First-principles data

When YCr$_{2}$Si$_{2}$ (I4/mmm, no. 139) (-2% biaxial strain in the (001) plane) is calculated with PBEsol+DMFT, the maximum long-time d-shell magnetic moment in the paramagnetic phase is 1.046 Bohr magnetons, the maximum short-time (τ = 0) d-shell moment is 2.237 Bohr magnetons and the quasiparticle mass enhancement 1/Z is 2.080.
When Sc$_{2}$BiSb (P3m1, no. 156) (P3m1 order with 12% unlike pairs) is calculated with MACE-MPA-0 (machine-learned potential), the atomic volume is 27 Å3/atom.
When Sc3InO (Pm-3m) (+0.5% uniaxial strain along [111]) is calculated with PBEsol, the atomic volume is 17 Å3/atom.
When CrIn (P4/nmm, no. 129) is calculated with SCAN+rVV10 (remark: not the ground state; doubtful), the theoretical band-gap energy is 0.0 eV.
Experimentally, CIN (R3m) has a highest zone-centre phonon of 2172 cm⁻¹ (78 K, Raman). We ran LDA on CIN (P4/nmm, no. 129) (remark: without LO-TO splitting) and found that its highest optical phonon frequency at Γ is 2192 1/cm.
We ran HSE06 on Ti$_{2}$ZrRuN$_{4}$ (P$\bar{6}$m2, no. 187) (on the lattice of Ti2MoRuN4) and found that its DOS within ~0.2 eV of E$_{F}$ is 0.496 states/eV per atom.
When Hf3Sb4 (I4/mmm) is calculated with r2SCAN, the density is 10.51 g cm⁻³, the average nearest-neighbour interatomic distance is 2.953 angstrom, the lattice constant a is 3.800 angstrom, the c-axis lattice parameter is 22.38 angstrom and the Hf-site bond distance averaged over the first neighbor shell is 3.198 angstrom.
When In$_{7}$Sn$_{2}$ (P$\bar{3}$1m, no. 162) is calculated with r2SCAN, the atomic volume is 27 Å3/atom.
When ZrRhAl$_{5}$ (P4/mmm, no. 123) (-1.6% biaxial strain in the (100) plane) is calculated with LDA, the atomic volume is 16 Å3/atom.
When PdCl2 (Pa-3) is calculated with v2-sregTM, the DOS within ~0.4 eV of E$_{F}$ is 0.648 states/eV per atom.
When In$_{3}$Al$_{3}$As$_{2}$Sb$_{4}$ (P3m1, no. 156) is calculated with PBEsol, the softest optical mode frequency at q = 0 (negative if unstable) is 23.30 1/cm.
We ran r2SCAN on MgHg2Zn2Se5 (R3m) and found that its atomic volume is 26 Å3/atom.
When W2Pt3 (P3m1) (at 12 GPa) is calculated with r2SCAN, the atomic volume is 15 Å3/atom.
When Sc$_{6}$NiPt$_{3}$Cu$_{6}$ (P$\bar{6}$, no. 174) (at 6 GPa) is calculated with r2SCAN, the atomic volume is 16 Å3/atom.
When Sc$_{2}$FeRuCo$_{4}$C$_{2}$ (I4/mmm, no. 139) is calculated with r2SCAN, the atomic volume is 12 Å3/atom.
We ran r2SCAN on MgSc$_{2}$Ir (P4/mmm, no. 123) (+1% biaxial strain in the (110) plane, other dimensions held) and found that its DOS within ~0.2 eV of E$_{F}$ is 0.539 states/eV per atom, its Fermi velocity averaged over the Fermi surface is 4.337 10⁵ m/s, its E$_{strain}$ is 1.846 meV atom⁻¹ and its ⟨σ$_{∥}$⟩ (tension positive) is 1.555 GPa.